DFT results

Sn₃Co₄YSb₉ in #8
functional: r2SCAN+rVV10
volume: 21.9 Å³ per atom

AgSe in #205
functional: r²SCAN
volume: 23.8 Å³ per atom

BaLaZnTl in F-43m
functional: r²SCAN
volume: 32.6 Å³ per atom

Bi4CuSnIr7Te3Se8 in R3
functional: r²SCAN
volume: 21.1 Å³ per atom

Cu₂S in #60
functional: HSE06
volume: 15.2 Å³ per atom
experimental value: Cu2S (P43212): volume = 15.02 Å³/atom (diffraction)

TiHf₃Pb₄O₁₂ in #6
functional: HSEsol
volume: 13.6 Å³ per atom

TiSi₂O₃N₂ in #63
functional: r²SCAN
volume: 9.9 Å³ per atom

Ti₆Ga₂O₁₃ in #12
functional: r²SCAN
volume: 12.6 Å³ per atom